Calculated properties

[HSEsol] Mg5Ge4Te9 [P-3m1, No. 164]: calculated band gap Eg = 0.59 eV
[r²SCAN+rVV10] PdBi4 [P4/mmm]: formation energy from the elements = -0.08 eV atom⁻¹
[r²SCAN+rVV10] MnTaTe [F-43m, No. 216], (331) surface plane, NM calculation (remark: may be polar): surface energy per unit area = 2.19 J m-2
[r²SCAN+rVV10] BiGeO4 [P2/c, No. 13], (120) surface plane: surface energy per unit area = 0.78 J m-2
[r²SCAN+rVV10] Be3TeSe2 [Imm2]: mean atomic volume = 18.8 Å³ per atom
[r²SCAN] KZnGa3P4 [P3m1, No. 156]: mean atomic volume = 21.4 Å³ per atom
[r²SCAN] CaBi2O4 [C2/m, No. 12], (100) surface plane: ionization potential = 4.76 eV
[Boltzmann equation in r²SCAN+U, with Hg's mass set to 65] Hg4Fe2In3Cr3O16 [R-3m, No. 166], temperature: 300, mass of: Hg, mass: 65.0: mean relative phonon linewidth at room temperature (BTE, r2SCAN+U, one element's mass changed) = 2.09 %, relative coherence contribution to the lattice thermal conductivity at room temperature (BTE, r2SCAN+U, mass of one element modified) = 12.35 %, relative contribution of four-phonon processes to the scattering of heat-carrying modes at room temperature, from the r²SCAN+U Boltzmann transport equation with the atomic mass of one element modified = 10.9 %, mean free path Λ50 at which the normalised cumulative κ_lat reaches 0.5 (r²SCAN+U BTE, one element's mass modified, T = 300 K) = 30.2 nm
[r²SCAN] Be4NbVN6 [P1, No. 1]: mass density = 4.06 g/cm^3, energy relative to the most stable decomposition products = 43 meV atom⁻¹, cohesive energy = 5.67 eV atom⁻¹
[r²SCAN+rVV10] BaHgGeS4 [Ama2]: formation energy from the elements = -1.04 eV atom⁻¹
[r²SCAN] calcium silicon nitride [I-42d, No. 122]: net magnetic moment μ = 0.00 μB/atom
[GGA-PBEsol] AgNb3Ru3Te8 [R3, No. 146]: mean atomic volume = 23.6 Å³ per atom
[HSE06] SrCaMn2Bi2H2 [P4mm]: calculated direct band gap = 1.31 eV, mass density = 6.19 g/cm^3, energy relative to the most stable decomposition products = -8 meV atom⁻¹
[r²SCAN] CsAl(CN2)2 [I-42d]: net magnetic moment μ = 0.00 μB/atom
[r²SCAN+U] Tl2Ni2(SO4)3 [P213]: mass density = 5.49 g/cm^3, energy relative to the most stable decomposition products = -4 meV atom⁻¹
[Boltzmann transport with scattering in proportion to the density of states (r²SCAN's bands fitted to HSE06's, with spin-orbit coupling)] Bi2SbS3 [P-3m1], temperature: 300, bands: hse06: undoped Seebeck coefficient at room temperature (scattering rate proportional to the DOS) = -124 uV/K
[r²SCAN] Mg4Ni6Ge2O12(AsO4) [Cm, No. 8]: B0 = 172 GPa
[r²SCAN] PdO2 [P-3m1]: shear modulus μ = 41 GPa, Young modulus = 101 GPa
[r²SCAN+U] BiCrO3 [P-1]: mean atomic volume = 13.7 Å³ per atom; vs measured: BiCrO3 (C2/c): volume 11.77 Å³/atom (80 K, diffraction)
[r²SCAN+rVV10] GaSi2Se [P-3m1, No. 164], (0001) surface plane: ionization potential = 5.53 eV
[r²SCAN] Li5Si2B12 [P-1, No. 2]: net magnetic moment μ = 0.00 μB/atom
[Boltzmann equation in the hybrid HSE06] Mg2BN2Cl [P6_3/mmc, No. 194], temperature: 300: direction-averaged lattice thermal conductivity κ_lat at room temperature from the HSE06 phonon BTE = 9.41 W/mK, smallest principal value of the HSE06 BTE lattice thermal conductivity tensor at room temperature = 5.29 W/mK, ratio of κL along the most conductive direction to that along the least conductive at room temperature (Boltzmann transport, HSE06) = 2.17, HSE06-BTE average phonon linewidth normalized by frequency at room temperature = 1.40 %, proportion of lattice thermal conductivity due to interband phonon tunnelling at room temperature (Boltzmann transport, HSE06) = 2.80 %
[r²SCAN] NaCaTi2W2Co4GeAs5 [Pm, No. 6]: mean atomic volume = 17.2 Å³ per atom
[HSEsol] AuGaS2 [Ibam] (remark: without LO-TO splitting): highest optical phonon frequency at Γ = 403 cm⁻¹
[r²SCAN] CoNi4Zn2Si8 [I-4m2, No. 119]: mean atomic volume = 13.1 Å³ per atom
[r²SCAN] YSbO4 [I4_1/a, No. 88]: mass density = 6.05 g/cm^3, cohesive energy = 5.58 eV atom⁻¹
[anisotropic Eliashberg theory in r²SCAN] Y6ScS8 [Fm-3m, No. 225]: Tc (anisotropic Eliashberg, r2SCAN, any SOC correction included) = 0.3 K
[r²SCAN] TaWC2 [P6_3/mmc, No. 194]: shear modulus μ = 171 GPa, Young modulus = 444 GPa
[r²SCAN+rVV10] CAsOF7 [Cm, No. 8]: net magnetic moment μ = 0.00 μB/atom
[r²SCAN] Ta8MoGa2Sn [P4_2/mmc, No. 131], (116) surface plane: surface energy per unit area = 2.20 J m-2
[r²SCAN+rVV10] Cd6InSb4I3 [R3], (12-32) surface: surface energy per unit area = 0.39 J m-2
[AMSET without the carriers' screening of phonons (r²SCAN's bands fitted to HSE06's, with spin-orbit coupling)] Sr2AuSb [Fm-3m, No. 225], temperature: 300, bands: hse06, carriers: electrons, doping: 19: n-type carrier mobility at room temperature computed with AMSET = 395 cm²/(V s), electron mobility μe at room temperature along the second-highest-mobility axis (AMSET) = 395 cm²/(V s), polar optical phonon (POP) fraction of intrinsic electron scattering at room temperature = 93 %, polar optical phonon scattering rate of electrons in the pure crystal at room temperature = 20.7 per ps, AMSET carrier mobility at an n-type doping level of 10¹⁹ cm⁻³ and T = 300 K = 285 cm²/(V s), electrical conductivity at an electron concentration of 10¹⁹ cm⁻³ and 300 K (AMSET) = 456 S/cm